Computed values

Calculations on monoclinic bismuth dioxide (C2/c) with SevenNet-l3i5 (machine-learned potential) yield a cell volume per atom of 15 A^3/atom. Experimentally, BiO2 (C2/c) has a volume of 13.98 Å³/atom (diffraction).
Calculations on Sc9In3N2 (P-3m1) with WC yield a mean density of states in a window of roughly ±0.4 eV centred on E_F of 0.802 states/eV per atom.